With PET-OMAD-S (machine-learned potential), we obtain for L10 VIr a volume of 13.4 Å³/atom. Measurements on it find a volume of 13.79 Å³/atom (diffraction).
Calculations on ZrTaNbMoS$_{8}$ [Pmm2, no. 25] with r²SCAN+rVV10 yield a volume of 20.0 Å³/atom.
Calculations on BeMg$_{2}$Te$_{2}$Se [Cm, no. 8] with HSE06 yield a volume of 27.4 Å³/atom.
With r²SCAN+SOC, we obtain for L12 Pt$_{3}$Ag a volume of 15.6 Å³/atom. As measured, it has a volume of 14.83 Å³/atom (diffraction).
Calculations on Fe5Ni6Cu [Cmmm] with SevenNet-l3i5 (machine-learned potential) yield a volume of 11.3 Å³/atom.
Calculations on La$_{2}$AuCu [Pmn2$_{1}$, no. 31] with PBEsol yield a volume of 25.2 Å³/atom.
Calculations on NaLiZnSe2 [C2/m] with r2SCAN yield a volume of 22.2 Å³/atom.
With PBEsol, we obtain for La$_{3}$YSc$_{4}$Pt$_{8}$ [I4/mmm, no. 139] a volume of 19.9 Å³/atom.
Calculations on La$_{3}$IrSn$_{3}$Ge$_{2}$ [P$\bar{6}$2m, no. 189] with PET-OMat-S (machine-learned potential) yield a volume of 25.5 Å³/atom.
With SevenNet-l3i5+D3(BJ) (machine-learned potential), we obtain for zinc-blende BeTe a volume of 21.7 Å³/atom.
Calculations on Tl2HgSnTe4 [I-42m] with HSE06 yield a volume of 33.9 Å³/atom. Experiment gives it a volume of 31.54 Å³/atom (175 K, diffraction).
Calculations on SrInP [P4/nmm, no. 129] with r2SCAN yield a volume of 29.1 Å³/atom.
With PET-OMAD-S (machine-learned potential), we obtain for SrMg4Ge3 [P4/mmm] a volume of 22.3 Å³/atom.
With SevenNet-0 (machine-learned potential), we obtain for Zr$_{3}$Ir$_{2}$Cu [Cmmm, no. 65] (remark: doubtful: it relaxed to a cell whose proportions differ from the given one's by over 8%) a volume of 18.0 Å³/atom.
Calculations on Ca$_{3}$CrN$_{3}$ [Cmcm, no. 63] with PET-OMat-S (machine-learned potential) yield a volume of 15.6 Å³/atom. In experiments on it, the volume is 15.72 Å³/atom (diffraction).
Calculations on Zr3US4Se4 [Pm] with MACE-MPA-0 (machine-learned potential) yield a volume of 19.7 Å³/atom.
Calculations on ordered Sc$_{2}$Te$_{0.75}$S$_{0.25}$ [I4mm, no. 107] with r2SCAN yield a volume of 25.0 Å³/atom.
Calculations on Pb3ZrTiSnO9 [Cm] with r2SCAN yield a volume of 13.7 Å³/atom.
With PET-OMat-S (machine-learned potential), we obtain for CdTe [Pmmn, no. 59] a volume of 39.8 Å³/atom. Experimentally, CdTe (F-43m) has a volume of 34.01 Å³/atom (diffraction).